## rhombohedral B13C2, biaxial ε∥ = +0.75%, (10-10) plane
GGA-PBE results
volume: 7.5 Å³/atom

## Cd4AsPCl2 (Pm, monoclinic), Pm ordering, 46% unlike pairs
PET-OMat-S+D3(BJ) (machine-learned potential) results
volume: 28.5 Å³/atom

## InGa4AlN6 (Cm, monoclinic), +2% uniaxial strain parallel to [100]
LDA results
volume: 11.7 Å³/atom

## NaLaTa2O6 (P4/mmm, tetragonal), biaxial ε∥ = -2%, (110) plane
PET-OMAD-S (machine-learned potential) results
volume: 12.5 Å³/atom

## NbSnS2Se2 (P3m1), +1.6% biaxial strain in the (0001) plane
rev-vdW-DF2 results
volume: 23.3 Å³/atom

## HfZr3N4 (P4/mmm, tetragonal), biaxial ε∥ = +1.2%, (001) plane
PET-MAD-S 1.6 (machine-learned potential) results
volume: 12.3 Å³/atom

## SnO2 (tin(IV) oxide) (P3221, trigonal)
GGA-PBE results
volume: 18.3 Å³/atom
measured: SnO2 (P42/mnm): volume 11.97 Å³/atom (diffraction)

## TiMo5 (P4/mmm), -2% uniaxial strain along [100]
EAM (force field) results
volume: 15.7 Å³/atom